Calculated properties

Fe₈Ti₃ScSi₄ (Pm3̄m, #221) | r2SCAN | ΔHf -0.43 eV per atom
AuThGe (P3m1, #156) | r2SCAN | ρ(300 K) for 8 nm × 8 nm wire from r2SCAN 84.2 uOhm cm
CdZr₃C (Pm3̄m, #221) | PBEsol | computed band-gap energy 0.00 eV
Cd₂SrAs₂ (P3̄m1, #164) | r2SCAN | net magnetic moment μ 0.00 μ_B/atom
MgBaPF (P4/nmm, #129) | an independent-particle absorption spectrum (r²SCAN, shifted to HSE06's gap) | photon energy at α = 1 × 10⁴ cm⁻¹ 3.14 eV | independent-particle electronic dielectric constant 5.40 | polarization anisotropy of the absorption onset 0.23 eV | computed optical absorption edge minus bandgap 0.68 eV
Sc₄NaSe₅ (Immm, #71) | r²SCAN+rVV10 | volume 20.7 Å^3/atom
antiperovskite BiCa₃N | r2SCAN | ΔHf -1.22 eV per atom
ZnSr₂TeO₆ (C2/m, #12) | HSE06 | computed minimum direct band gap 3.46 eV [experimental value: band gap 4.14 eV (powder, 298 K, diffuse reflectance)]
TlYP2Se6 (P21) | r²SCAN+rVV10 | ΔHf -0.76 eV per atom
IrTe₂ (P3̄m1, #164) | r2SCAN | ħω_p (r²SCAN) 4.76 eV | ρ(300 K) for 8 nm × 8 nm wire from r2SCAN 53.1 uOhm cm | ρph(77 K) from Ziman's formula with r2SCAN 9.22 uOhm cm | r2SCAN phonon-limited TCR at 300 K 0.346 % per K | τ_Drude (300 K, r2SCAN) 4.8 fs | ρ_max/ρ_min over crystal directions 2.08 [experimental value: plasma energy 4.84 eV (single crystal, in the basal plane, 300 K, reflectance)]
CrMoB (Fmmm, #69) | PBEsol | net magnetic moment μ 0.00 μ_B/atom
Ag₃AsI₆ (R3, #146) | r²SCAN+rVV10 | volumetric mass density 5.35 g cm⁻³ | ΔE vs. competing phases 40 meV/atom | cohesion energy 2.33 eV per atom